Simulation summary

According to DFT-PBEsol, TaRuRhNi (Pmmm) has a VRH Poisson's ratio of 0.286, a longitudinal sound speed in the polycrystalline material of 5.847 km s⁻¹, a polycrystalline shear wave velocity of 3.199 km s⁻¹ and a Debye temperature Θ_D from the average sound velocity of 445.8 K.
According to BEEF-vdW, trigonal ordered Cs₀.₅Rb₁.₅KAs (P3m1, trigonal) (at p = 3 GPa) has a mean atomic volume of 37 Å³/atom.
At the SG4 level, Sc2PbSnO6 (R3) (remark: without LO-TO splitting) shows a highest-frequency Γ mode without LO–TO splitting of 653 cm⁻¹.
According to PET-OMAD-S (machine-learned potential), CsTlCu2Br4 (I222) has a mean atomic volume of 33 Å³/atom.
At the PET-OMat-S (machine-learned potential) level, rhombohedral Ru₂NiCu (R3̄m, rhombohedral) shows a G_H of 103.6 GPa, a Young's modulus E in the Hill approximation of 268.4 GPa, an elastic constant C11 of 392.4 GPa, an elastic constant C12 of 156.1 GPa, an elastic constant C13 of 126.5 GPa and an elastic constant C33 of 368.2 GPa.
At the DFT-PBEsol level, orthorhombic VCo₂ (Immm, orthorhombic) shows a theoretical density of 8.583 g cm⁻³, a mean NN distance of 2.465 Å, an a of 2.495 Å, a lattice constant b of 3.466 Å, a c of 7.554 Å and an average V-site bond length (12 nearest neighbors) of 2.493 Å.
At the DFT-PBEsol level, CuGa3P2Se2 (P-4m2) shows an elastic constant C13 of 60.12 GPa, an elastic constant C33 of 113.5 GPa, an elastic constant C44 of 50.75 GPa, a VRH Poisson's ratio of 0.282, a longitudinal sound speed in the polycrystalline material of 5.153 km s⁻¹ and a polycrystalline shear wave velocity of 2.838 km s⁻¹.
According to DFT-PBEsol, monoclinic Au₃Al₂GaSe₆ (C2/m, monoclinic) has a theoretical density of 7.208 g cm⁻³, a mean NN distance of 2.434 Å, an a of 6.501 Å, a lattice constant b of 11.25 Å, a c of 7.790 Å and an angle β between the conventional lattice vectors a and c of 106.0 °.
At the DFT (LDA) level, trigonal ordered In₀.₅Ga₀.₅S₀.₅Te₀.₅ (P3̄m1, trigonal) shows a ΔE_f of -0.4 eV atom⁻¹.
At the DFT-PBEsol level, La2CoGaSb (P4/mmm) (remark: without LO-TO splitting) shows a highest-frequency Γ mode without LO–TO splitting of 365 cm⁻¹.
According to mBEEF, CaAl2C2 (P-3m1) (-3.6% biaxial strain in the (0001) plane) has a mean atomic volume of 12 Å³/atom.
According to DFT-r2SCAN, cubic ScNi₄Au (F4̄3m, cubic) has a min. optical phonon freq. at Γ (imag. as negative) of 117.6 cm⁻¹.
At the r2SCAN+rVV10 level, tetragonal Mg₄Bi₂O (I4/mmm, tetragonal) (remark: doubtful: the gap is so narrow that the bands may be inverted) shows an electron effective mass m* of 0.23 m_0.
According to HISS, Pb2Ge3SeTe4 (Imm2) has an electron effective mass m* of 0.19 m_0.
At the DFT-PBEsol level, rhombohedral PdAu₂Sn₄ (R3̄m, rhombohedral) shows an electronic DOS in a window of about ±0.2 eV centered on the Fermi energy of 0.421 states/eV per atom, a G_H of 19.73 GPa, a Young's modulus E in the Hill approximation of 55.12 GPa, an elastic constant C11 of 114.4 GPa, an elastic constant C12 of 79.21 GPa and an elastic constant C13 of 71.38 GPa.
According to WC, cubic VNb₆In (Pm3̄, cubic) has an electronic DOS in a window of about ±0.2 eV centered on the Fermi energy of 1.054 states/eV per atom.
According to DFT-PBEsol, monoclinic Cd₃SbBrCl₂ (Pm, monoclinic) has a compression modulus of 14 GPa.
According to DFT-r2SCAN, SrAl2Te4 (I422) (on the lattice of CaAl2Te4) has a mean NN distance of 2.743 Å and an average Sr-site bond length (8 nearest neighbors) of 3.459 Å.
According to DFT-PBEsol, tetragonal In₂SnS (I4̄2d, tetragonal) ((001) in-plane biaxial strain of +1.5%) (remark: without LO-TO splitting) has a highest-frequency Γ mode without LO–TO splitting of 223 cm⁻¹.
At the HSE06+BSE level, scheelite zirconium germanate ((001) in-plane biaxial strain of +4.5%) shows a n_BSE(589 nm) of 2.238.
According to PET-OMAD-S (machine-learned potential), rhombohedral Cd₃Be₂Se₂Te₃ (R3m, rhombohedral) has a G_H of 16.82 GPa, a Young's modulus E in the Hill approximation of 45.23 GPa, an elastic constant C11 of 65.78 GPa, an elastic constant C12 of 34.85 GPa, an elastic constant C13 of 34.96 GPa and an elastic constant C33 of 104.8 GPa.
According to BEEF-vdW, 2H-SnS2 (P-3m1) (-0.8% biaxial strain in the (10-10) plane) has a min. optical phonon freq. at Γ (imag. as negative) of 187.9 cm⁻¹.
According to DFT-r2SCAN, tetragonal GaBP₂ (P4̄m2, tetragonal) (uniaxial [100] strain of +1.6%, laterally clamped) has a theoretical smallest direct gap of 0.886 eV.
At the DFT-HSE06 level, tetragonal K₂NbO₃F (I4mm, tetragonal) shows a theoretical electronic band gap of 3.1 eV.
According to rev-vdW-DF2, monoclinic ZrSn₂S₂Se₄ (C2/m, monoclinic) (at p = 2 GPa) has a mean atomic volume of 24 Å³/atom.
At the DFT-r2SCAN level, monoclinic ordered Ca₂Al₁.₅Ga₀.₅O₅ (C2/m, monoclinic) shows a highest Γ-point phonon frequency of the simulation cell of 817.4 cm⁻¹ and a formation energy referenced to the Fmmm phases of Ca₂Al₂O₅ and Ca₂Ga₂O₅ of 5.762 meV per atom.
At the r2SCAN+SOC level, BaPdSi3 (I4mm) shows an electronic DOS in a window of about ±0.2 eV centered on the Fermi energy of 0.365 states/eV per atom.
According to PET-OMAD-S+D3(BJ) (machine-learned potential), CaCdAsCl (R-3m) (on the lattice of CaZnAsCl) (remark: without LO-TO splitting) has a highest-frequency Γ mode without LO–TO splitting of 285 cm⁻¹.
According to DFT (LDA), CaAg2Se2 (P-3m1) has an electron effective mass m* of 0.08 m_0.
At the DFT-r2SCAN level, rhombohedral In₂CoNiSb₂ (R3m, rhombohedral) ((101̄0) in-plane biaxial strain of +0.5%) shows a c of 21.53 Å, a theoretical density of 8.286 g cm⁻³, a mean NN distance of 2.661 Å, a minimum first-shell distance around Co of 2.655 Å, a longest Co bond length in the first coordination shell of 2.672 Å and a lattice strain Δd/d_0 of the (101̄0) planes of -0.458 %.
According to BEEF-vdW, tetragonal rubidium tetrafluoroaluminate (RbAlF₄) (P4/mmm, tetragonal) has a mean atomic volume of 15 Å³/atom. When it is measured, the volume is 14.07 Å³/atom (diffraction).
At the DFT (LDA) level, tetragonal Cs₂GeCl₂Br₂ (I4/mmm, tetragonal) shows a mean atomic volume of 32 Å³/atom.